When unstrained TiS2 (C2/m) is measured, the volume is 39.12 Å³/atom (diffraction). When cubic titanium disulphide (-0.75% biaxial strain in the (110) plane) is calculated with PBEsol0, the atomic volume is 18.6 Å³/atom.
When CdHg3Se2Te2 [Pmm2] (on the lattice of Hg3ZnSe2Te2) is calculated with r2SCAN meta-GGA, the calculated band-gap energy is 0.00 eV.